DFT results

According to r2SCAN, Co2NiAl [P4/mmm] (at 6 GPa) has a cell volume per atom of 10.9 Å³ per atom.
According to mBEEF, Al3InAs4 [Amm2] has a cell volume per atom of 24.1 Å³ per atom.
At the PET-OMat-S (machine-learned potential) level, AgCuSc [I4mm] shows a compression modulus of 93 GPa.
According to PBEsol, ZrGeO4 [I4_1/amd] (-0.5% (001) biaxial strain) has a cell volume per atom of 11.7 Å³ per atom. In experiments on unstrained ZrGeO4 (I41/a), the volume is 10.41 Å³/atom (diffraction).
According to r2SCAN+D3(BJ), Ba2P2O7 [C2/m] has a formation enthalpy of -2.94 eV per atom.
At the LDA level, HgMgZnS2Se [Pm] shows a formation enthalpy of -0.79 eV per atom.
At the r2SCAN+D3(BJ) level, PbLu2Br2 [R-3m] shows a lowest zone-center optical phonon frequency (negative if imaginary) of 67.35 cm-1.
At the HSE06 level, InCaGeH [P3m1] (remark: without LO-TO splitting) shows an ω_max(Γ) of 1171 cm-1.
At the HSE06 level, Zn2Li2CaBa [P-3m1] shows a formation enthalpy of -0.09 eV per atom.
At the r2SCAN level, Al2BeSiAs4 [I-42m] shows a formation enthalpy of -0.44 eV per atom.
At the G0W0+BSE level, SrSb2SnO6 [R3] shows a binding energy of the lowest Q = 0 exciton of 0.585 eV, an energy of the first bright exciton of 4.013 eV and a n at 589 nm including e–h interaction of 2.175.
At the PBEsol level, GaAgMgS3 [Cm] shows a frequency of the highest optical mode at Γ in the computed cell of 387.0 cm-1.
At the LDA level, Ir4Zr3HfCa2 [C222] shows a N(E) within ~0.4 eV of E_F of 0.646 states/eV per atom.
At the PBEsol level, Mo3Mn3Ir3SiGe2 [Imm2] (remark: doubtful) shows a formation enthalpy of -0.26 eV per atom.
At the MACE-MPA-0 (machine-learned potential) level, GaMn3 [Fm-3m] (remark: not the ground state) shows a cell volume per atom of 12.4 Å³ per atom.
According to PBEsol+U, MnZrSr2O6 [Fm-3m] (remark: not the ground state) has a maximum site-projected spin moment of 2.960 μB.
According to AM05, CsBr3 [R-3m] has an average high-frequency dielectric constant of 3.659, a mean long-wavelength refractive index of 1.913 and a birefringence (n_e − n_o) of 0.701.
At the r2SCAN+D3(BJ)-ATM level, TiCaF6 [Fm-3m] shows a static dielectric constant ε_0 of 5.8.
According to LDA, ZrSc2MgO [P4/mmm] has a single-crystal elastic constant C33 of 225.2 GPa, a single-crystal elastic constant C44 of 69.04 GPa, a Poisson's ratio (Hill) of 0.240, a longitudinal wave speed c_L in a polycrystal of 6.880 km s⁻¹, a v_t (polycrystal) of 4.024 km s⁻¹ and a Debye temperature derived from elastic moduli of 517.1 K.
At the PBEsol level, V3NbC2N2 [Pmm2] (remark: without LO-TO splitting) shows an ω_max(Γ) of 627 cm-1.
At the optPBE-vdW level, 3R-MoSe2 shows a lowest zone-center optical phonon frequency (negative if imaginary) of 160.0 cm-1.
According to r2SCAN+rVV10, Sb2ScAlO6 [R3m] has a cell volume per atom of 12.8 Å³ per atom.
At the HSE06 level, Co4IrHf [F-43m] shows a calculated energy gap of 0.00 eV.
At the PET-MAD-S 1.6 (machine-learned potential) level, K4H3Br [Pmmm] shows a Debye temperature derived from elastic moduli of 256.8 K.